[r2SCAN] Al2GaIn3Sb6 [#115], +2% biaxial strain in the (001) plane (remark: doubtful): energy relative to the unstrained cell = 5.706 meV/atom
[PBE] TaHfSiGe [#25]: density of states within about 0.2 eV of the Fermi level = 0.469 states/eV per atom
[PBE] zincblende GaN: volume = 12 Å³ per atom [experimental value: GaN (P63mc): volume = 11.52 Å³/atom (diffraction)]
[WC] NiFe2 [#67]: density of states within about 0.2 eV of the Fermi level = 1.074 states/eV per atom, spin polarisation near the Fermi level = 3.49 %, largest spin moment on one atom = 2.329 μB
[SCAN] VTiO4 [#119], started as Imm2 (remark: doubtful: it includes the strain energy of another functional's geometry): energy relative to the Pmn21 structure = -37.79 meV/atom
[PBE+D3(BJ)] CdI2-type HfS2, +1.6% biaxial strain in the (0001) plane: static dielectric constant = 30 [experimental value: unstrained HfS2 (P-3m1): static permittivity = 23.1 (in the basal plane, infrared reflectivity)]
[PET-MAD-S 1.6 (machine-learned potential)] InCuTe2 [#156]: formation energy = -0.3 eV per atom [experimental value: InCuTe2 (I-42d): formation enthalpy = -107.1 kJ/mol]
[optB88-vdW] BP [#194]: bulk modulus = 71 GPa [experimental value: BP (F-43m): bulk modulus = 172 GPa]